In experiments on unstrained FeGe (P6/mmm), the ordered moment is 1.6 μB (single crystal, for Fe, 4.2 K, single-crystal neutron diffraction). r2SCAN predicts that hexagonal FeGe (P6/mmm) (+3% biaxial strain in the (10-10) plane, other dimensions held) has a density of states N(E) averaged over approximately E_F ± 0.2 eV of 0.498 states/eV per atom, a spin polarisation near the Fermi level of -2.74 %, a maximum spin magnetic moment on a single atom of 2.583 Bohr magnetons, an energy difference ΔE with respect to the unstrained lattice of 19.41 meV/atom and a mean in-plane stress σ_∥ (positive = tensile) of 6.548 GPa.
HSE06 predicts that CuGaW2O6 (R3, No. 146) (+1.6% biaxial strain in the (0001) plane, other dimensions held) has a density of states N(E) averaged over approximately E_F ± 0.2 eV of 0.397 states/eV per atom, an energy difference ΔE with respect to the unstrained lattice of 6.830 meV/atom and a mean in-plane stress σ_∥ (positive = tensile) of 6.189 GPa.